DFT results

Formula & Space group & System & Method & Remark & Result & observed \\
\hline
Cd9Li & P4/mmm & - & r²SCAN & - & density of states within about 0.2 eV of the Fermi level 0.323 states/eV per atom & - \\
Ba$_2$Zn & I4/mcm, No. 140 & - & PBEsol & - & lowest optical phonon at the zone centre (negative if imaginary) 37.14 cm⁻¹; resistivity from phonons at 300 K (in the basal plane) 94.22 μΩ cm; resistivity from phonons at 300 K (along c) 72.42 μΩ cm; electron-phonon coupling constant λ 0.698; electrons' mean free path at 300 K 2.454 nm & - \\
LiLuC2O6 & R-3 & +2.4% uniaxial strain along [0001] & r²SCAN & without LO-TO splitting & top optical phonon 1444 cm-1 & - \\
KRbMg2Ag2Te4 & C222 & - & SCAN & - & mean electron mass 0.18 m_e & - \\
KCd2InSe4 & I-42m & +1% biaxial strain in the (001) plane & PBEsol & doubtful: it relaxed to a cell whose proportions differ from the given one's by over 8% & energy relative to the unstrained cell 0.221 meV/atom; mean in-plane stress, positive in tension 0.113 GPa & - \\
ordered SnS$_{0.5}$Te$_{0.5}$ & R$\bar{3}$m, No. 166 & on the lattice of Pb2STe & r²SCAN & - & mean distance to the nearest neighbour 3.100 Å; mean distance from the Sn site to its 6 nearest neighbours 3.128 Å & - \\
rock-salt GaTe & Fm-3m & - & PET-MAD-S 1.6 (machine-learned potential) & - & volume 25.2 Å³/atom & GaTe (C2/m): volume = 29.94 Å³/atom (diffraction) \\
TlNbOBr$_4$ & C2, No. 5 & +1.8% shear strain between [010] and [100] & r2SCAN+rVV10 & - & mean distance to the nearest neighbour 2.438 Å; shortest distance from Nb to its first shell of neighbours 1.767 Å; longest distance from Nb to its first shell of neighbours 1.767 Å & - \\
YSc2InN4 & P4/mmm & - & MACE-MPA-0 (machine-learned potential) & - & shear modulus (Hill average) 134.7 GPa; Young's modulus (Hill average) 323.1 GPa; elastic constant C11 340.9 GPa; elastic constant C12 93.03 GPa; elastic constant C13 97.14 GPa; elastic constant C33 354.8 GPa & - \\
Rb$_2$AuCl & Cmcm, No. 63 & -1.2% uniaxial strain along [010] & HSE06 & - & calculated band gap 0.78 eV & - \\
zinc-blende BP & - & - & r²SCAN & - & volume 11.7 Å³/atom & volume = 11.68 Å³/atom (diffraction) \\
NbSi$_4$C$_5$ & I$\bar{4}$, No. 82 & - & vdW-DF3-opt1 & - & density of states within about 0.2 eV of the Fermi level 0.362 states/eV per atom & - \\
MgZn2Se2Te & Imm2 & - & HSE06 & - & calculated band gap 2.15 eV & - \\
RbHgBiF6 & P312 & - & r²SCAN & doubtful & hole mass (harmonic mean over directions) 5.111 m_e & - \\
Cd$_3$HgZn$_2$Te$_6$ & P3m1, No. 156 & - & HSE06 & - & calculated smallest direct gap 1.204 eV & - \\
LaPd$_2$Au & P4/mmm, No. 123 & - & r²SCAN & - & lowest optical phonon at the zone centre (negative if imaginary) 68.83 cm⁻¹ & - \\
Cs$_3$Rb$_2$CuSb$_2$ & R$\bar{3}$m, No. 166 & - & PBEsol & - & static permittivity 14.7 & - \\
CdHg$_2$Zn$_2$Se$_5$ & R3m, No. 160 & +3.6% biaxial strain in the (0001) plane, other dimensions held & r²SCAN & without LO-TO splitting & top optical phonon 209 cm-1 & - \\
TiTaGaC & P$\bar{3}$m1, No. 164 & on the lattice of HfTaGaC & PBEsol+DMFT & - & largest lasting moment of a d shell in the paramagnet 0.042 μB; largest instantaneous moment of a d shell 1.558 μB; mass enhancement of the quasiparticles 1.048 & - \\
LaYAuPd & F$\bar{4}$3m, No. 216 & - & OFR2 & - & energy of formation -0.78 eV/atom & - \\
Ti3Sn & Pm-3m & - & HSE06 & - & density of states within about 0.2 eV of the Fermi level 0.838 states/eV per atom & - \\
Zr$_8$FeNiCo$_2$ & P422, No. 89 & - & EAM (force field) & doubtful: it relaxed to a cell whose proportions differ from the given one's by over 8% & shear modulus (Hill average) 37.53 GPa; Young's modulus (Hill average) 102.6 GPa; highest zone-centre vibration of the computed cell 266.3 cm⁻¹; energy of mixing from Zr4FeCo and Zr4NiCo in the I422 structure -0.002 meV/atom; Poisson's ratio (Hill average) 0.366; longitudinal speed of sound in a polycrystal 4.913 km/s & - \\
VHfCN & I$\bar{4}$m2, No. 119 & - & HSE06 & - & energy of formation -1.00 eV/atom & - \\
delafossite PdCoO$_2$ & - & at 5 GPa & HSE06 & - & density of states within about 0.2 eV of the Fermi level 0.076 states/eV per atom & - \\